{"formula": "C10H11CrNO2", "sg": "P2_1/m, no. 11", "xc": "r²SCAN+rVV10", "cell volume per atom [Å³ per atom]": 10}
{"formula": "Sc3AlN", "sg": "Cmmm, no. 65", "xc": "r2SCAN", "closest Sc–N contact distance [Å]": 2.18, "shortest Al–Al distance [Å]": 3.02}
{"formula": "C12H8Br2MnN4", "sg": "Pnnm", "xc": "r²SCAN+rVV10", "average net Bader charge per Mn atom [e]": 1.39, "average net Bader charge per C atom [e]": 0.36, "average net Bader charge per N atom [e]": -1.31, "average net Bader charge per H atom [e]": 0.11, "average net Bader charge per Br atom [e]": -0.70}
{"formula": "La2Ni5C3", "sg": "P4/mbm", "xc": "r2SCAN", "real relative permittivity (n² − k²) at 633 nm": 0.32, "Im(ε) at 633 nm": 13}
{"formula": "chromium ditelluride", "sg": "P6_3mc, no. 186", "measured": "CrTe2 (P-3m1): saturation moment per atom 0.7 μB (magnetisation)", "xc": "r²SCAN+rVV10", "net spin moment [Bohr magnetons per atom]": 0.9}
{"formula": "Ti10NiSb5", "sg": "I422, no. 97", "xc": "r2SCAN", "worst-axis ρ0λ [×10⁻¹⁶ Ω m²]": 46.3}
{"formula": "AgBiBr4", "sg": "P2/m, no. 10", "xc": "r²SCAN+rVV10", "effective electron mass in the b direction [m0]": 0.26, "effective electron mass at 6° to the a* axis [m0]": 0.77, "electron effective mass along a direction 6° from [001] [m0]": 1.9}
{"formula": "Sc5Ir2Sn4", "sg": "Pbam, no. 55", "xc": "r2SCAN", "formation energy [eV/atom]": -0.8}